{"formula": "TiZrBa2O6", "sg": "Fm-3m, no. 225", "xc": "LDA", "theoretical band-gap energy [eV]": 2.30, "observed": "TiZrBa2O6 (alloy, Pm-3m): band gap 3.3 eV (diffuse reflectance)"}
{"formula": "Al2ScYAs4", "sg": "R-3m, no. 166", "xc": "PBEsol", "volume per atom [Å³/atom]": 20.0}
{"formula": "Co4Al3Fe", "sg": "P4/mmm", "case": "+3% biaxial strain in the (100) plane, other dimensions held", "xc": "rev-vdW-DF2", "net magnetic moment μ [μB/atom]": 0.67}
{"formula": "Al3Ga5N8", "sg": "Cm, no. 8", "xc": "PBE", "direction-averaged hole mass m_h (harmonic mean) [mₑ]": 0.542}
{"formula": "BiCuBr4", "sg": "Cmmm, no. 65", "xc": "PBE", "conduction-band effective mass [mₑ]": 0.35}
{"formula": "ReZrSe3Te", "sg": "P3m1, no. 156", "case": "6 GPa", "xc": "rev-vdW-DF2", "average DOS within approximately ±0.2 eV of the Fermi level [states/eV per atom]": 0.895}
{"formula": "VMo2WSeO7", "sg": "Cm, no. 8", "xc": "PBE+D3(BJ)", "density [g cm⁻³]": 6.806, "average distance from each atom to its closest neighbor [Å]": 2.043, "length of lattice vector a [Å]": 22.16, "unit cell dimension b [Å]": 2.828, "lattice constant c [Å]": 4.928, "β (conventional cell) [°]": 102.6}
{"formula": "CoTi2ZrSi4", "sg": "Pmm2, no. 25", "xc": "PBEsol", "volume per atom [Å³/atom]": 14.5}
{"formula": "La2O2Se", "sg": "P-3m1, no. 164", "case": "(10-10)-plane biaxial strain: -0.5%", "xc": "HSE06@PBE", "theoretical band-gap energy [eV]": 3.50}
{"formula": "WC-type NbN", "sg": "P-6m2, no. 187", "case": "-1% strain applied along the [0001] axis", "xc": "PET-MAD-S 1.6 (machine-learned potential)", "strain energy per atom [meV/atom]": 1.985, "uniaxial stress σ (positive in tension) [GPa]": -5.800}
{"formula": "Zn5S3SeTe", "sg": "C222, no. 21", "xc": "revPBE+D3(BJ)", "remark": "doubtful: it includes the strain energy of another functional's geometry", "energy difference ΔE with respect to the Imm2 ordered configuration [meV/atom]": -1.865}
{"formula": "AlHf4SiC2", "sg": "Pm, no. 6", "case": "20 GPa", "xc": "PBEsol", "volume per atom [Å³/atom]": 13.9}
{"formula": "V3AgCs2F12", "sg": "R-3m, no. 166", "xc": "PBE+U", "net magnetic moment μ [μB/atom]": 0.33}
{"formula": "La2O3", "sg": "P-3m1, no. 164", "case": "(10-10)-plane biaxial strain: -1.2%", "xc": "LDA", "theoretical band-gap energy [eV]": 3.64, "observed": "unstrained La2O3 (P-3m1): band gap 6.0 eV (indirect, approximate)"}
{"formula": "Se", "sg": "P3121, no. 152", "xc": "r²SCAN+rVV10", "remark": "doubtful: it relaxed to a cell whose proportions differ from the given one's by over 8%", "theoretical E_g (direct) [eV]": 1.205, "observed": "smallest direct gap 1.95 eV (at an unstated temperature)"}
{"formula": "AlGa2BN4", "sg": "Pm, no. 6", "case": "(001)-plane biaxial strain: -2%", "xc": "PBEsol", "theoretical E_g (direct) [eV]": 2.187}
{"formula": "NbBiBa2O6", "sg": "Amm2, no. 38", "case": "5 GPa", "xc": "PBEsol", "remark": "doubtful: the k-mesh, or the interpolation on it, may be too coarse", "volume per atom [Å³/atom]": 15.6}
{"formula": "GaCuO2", "sg": "P3m1, no. 156", "xc": "SevenNet-l3i5 (machine-learned potential)", "volume per atom [Å³/atom]": 12.3, "observed": "GaCuO2 (R-3m): volume 11.32 Å³/atom (diffraction)"}
{"formula": "Ga2In2SSe3", "sg": "P3m1, no. 156", "xc": "optB88-vdW", "direction-averaged hole mass m_h (harmonic mean) [mₑ]": 0.122}
{"formula": "alpha-WB", "sg": "I41/amd, no. 141", "case": "(001)-plane biaxial strain: -2%", "xc": "LDA", "average DOS within approximately ±0.2 eV of the Fermi level [states/eV per atom]": 0.291, "average in-plane stress (tensile positive) [GPa]": -13.63}
{"formula": "ZrPbBa2O6", "sg": "P4/mmm, no. 123", "xc": "HSE06", "theoretical E_g (direct) [eV]": 3.193}
{"formula": "NbScO4", "sg": "P-4m2, no. 115", "case": "8 GPa", "xc": "PBE", "relative change in volume ΔV/V_0 [%]": -4.367}
{"formula": "In2Na2GeS6", "sg": "Cc, no. 9", "case": "under uniaxial strain of +2.25% in the [100] direction, other dimensions fixed", "xc": "PBE", "average distance from each atom to its closest neighbor [Å]": 2.438, "shortest Na nearest-neighbour distance [Å]": 2.813, "d_max from Na to its first coordination shell [Å]": 3.184}
{"formula": "SnO", "sg": "F-43m", "xc": "r²SCAN+rVV10", "remark": "doubtful: it includes the strain energy of another functional's geometry", "relative energy E_rel (reference: Cmc21 structure) [meV/atom]": 494.0}
{"formula": "SbInSe2Te", "case": "sheet, +1% biaxial strain in its plane", "xc": "PET-OMAD-S (machine-learned potential)", "strain energy per atom [meV/atom]": 1.485, "average in-plane stress (tensile positive) [N/m]": 0.809}
{"formula": "NbTaLi2O6", "sg": "R3, no. 146", "case": "+3% strain applied along the [0001] axis", "xc": "PBEsol", "direction-averaged hole mass m_h (harmonic mean) [mₑ]": 1.799}
{"formula": "Ga5CuSe8", "sg": "P-42m, no. 111", "case": "fixed CuIn5Se8 cell", "xc": "PBE", "theoretical band-gap energy [eV]": 0.00}
{"formula": "MnLaSi2", "sg": "Cmcm, no. 63", "case": "(100)-plane biaxial strain: +1.2%", "xc": "PBE", "length of lattice vector a [Å]": 4.119, "unit cell dimension b [Å]": 17.94, "lattice constant c [Å]": 4.074, "density [g cm⁻³]": 5.516, "average distance from each atom to its closest neighbor [Å]": 2.581, "shortest Mn nearest-neighbour distance [Å]": 2.389, "observed": "MnLaSi2 (Cmcm): a = 4.191, b = 17.68, c = 4.073 Å (293 K, diffraction, on the paper's own axes)"}
{"formula": "MnO2", "sg": "P42nm", "case": "-1.5% biaxial strain in the (001) plane", "xc": "PBEsol+U", "largest on-site spin moment [μ_B]": 2.971, "observed": "unstrained MnO2 (P42/mnm): ordered moment 2.34 μB (for Mn)"}
{"formula": "Ni3TaGeSi3", "sg": "Pm, no. 6", "case": "(001)-plane biaxial strain: -0.75%", "xc": "PBE", "average DOS within approximately ±0.2 eV of the Fermi level [states/eV per atom]": 0.406, "strain energy per atom [meV/atom]": 0.877, "average in-plane stress (tensile positive) [GPa]": -1.558}
{"formula": "zinc blende ZnS", "case": "(001) plane strained biaxially by +2%, remaining dimensions unchanged", "xc": "r²SCAN", "theoretical E_g (direct) [eV]": 2.641, "observed": "unstrained ZnS (zinc blende, F-43m): band gap 3.7 eV"}
{"formula": "bct Sn", "sg": "I4/mmm", "xc": "PBE", "K_0 [GPa]": 47, "observed": "bulk modulus 56.65 GPa (body-centered tetragonal, high-pressure phase, extrapolated to zero pressure, diamond anvil XRD)"}